Simulation summary

Task: estimate the r2SCAN result for Li in Fm-3m.
Answer: volume per atom 21.0 Å³ per atom
As measured, Li (Fm-3m) has a volume of 21.35 Å³/atom (diffraction).

Task: estimate the MACE-MPA-0 (machine-learned potential) result for Mg$_3$AsP in #164 (SL with (m, n) = (2, 2)).
Answer: Voigt–Reuss–Hill shear modulus 14.28 GPa, Young's modulus E in the Hill approximation 39.61 GPa, c$_{11}$ 92.86 GPa, c$_{12}$ 60.01 GPa, c$_{13}$ 32.59 GPa and c$_{33}$ 93.96 GPa

Q: What does LDA give for NbWGeSi3 in Cm?
A: The mean density of states in a window of roughly ±0.4 eV centred on E$_F$ is 0.265 states/eV per atom.

Q: What does MACE-MPA-0 (machine-learned potential) give for Cd2SeSO8 in Amm2 (1 + 1 superlattice)?
A: The Debye temperature from elastic constants is 308.2 K.